Benchmark for Ba5Re3O15Br (P63cm)

### Volume
| source | value | notes |
|---|---|---|
| DFT (r2SCAN) | 17.13 Å³/atom | calculated |
| r²SCAN+rVV10 | 16.77 Å³/atom | calculated |
| experiment | 16.90 Å³/atom | diffraction |